Simulation summary

With r2SCAN+rVV10, we obtain for SnGeB4O6F4 (Cm) a volume of 9.9 Å³ per atom.
Calculations on Nb3CN2 (P21, no. 4) with PBEsol (remark: doubtful: it relaxed to a cell whose proportions differ from the given one's by over 8%) yield a volume of 10.6 Å³ per atom.
Calculations on InGa3PAs3 (R3m, no. 160) with HSE06 yield a volume of 23.6 Å³ per atom.
With r2SCAN+D3(BJ), we obtain for ordered Al0.125In0.875Se (Cm, no. 8) a volume of 29.0 Å³ per atom.
With PET-MAD-S 1.6 (machine-learned potential), we obtain for strontium indium sulfide (I422, no. 97) a volume of 26.2 Å³ per atom. When SrIn2S4 (Fddd) is measured, the volume is 25.66 Å³/atom (diffraction).
With r²SCAN, we obtain for rock-salt titanium monocarbide a volume of 10.2 Å³ per atom. As measured, it has a volume of 10.13 Å³/atom (diffraction).
Calculations on Mg2Ge2SbAs2P (C2) with HSE12 yield a volume of 25.2 Å³ per atom.
Calculations on Ba3La4O9 (R3, no. 146) with HSE06 yield a volume of 19.6 Å³ per atom.
Calculations on Pd5Ag3 (Amm2, no. 38) with r²SCAN yield a volume of 15.7 Å³ per atom.
With PBEsol, we obtain for silver aluminium sulfide (R-3m, no. 166) a volume of 19.3 Å³ per atom. When AgAlS2 (P3m1) is measured, the volume is 18.14 Å³/atom (diffraction).
With r2SCAN+D3(BJ), we obtain for HfZrVSe6 (R3, no. 146) a volume of 23.4 Å³ per atom.
With optPBE-vdW, we obtain for Sr4SnO6 (R-3c, no. 167) a volume of 16.0 Å³ per atom.
With PBEsol, we obtain for ordered Ge2.5Si0.5C (Pm, no. 6) a volume of 17.0 Å³ per atom.
With SG4, we obtain for Cs2InCl5 (I4mm, no. 107) a volume of 36.8 Å³ per atom.
With r²SCAN, we obtain for Mo3Al8 (C2/m, no. 12) a volume of 14.9 Å³ per atom.
Calculations on Sn2Si3Ge (P21, no. 4) with GFN1-xTB (tight binding) yield a volume of 20.6 Å³ per atom.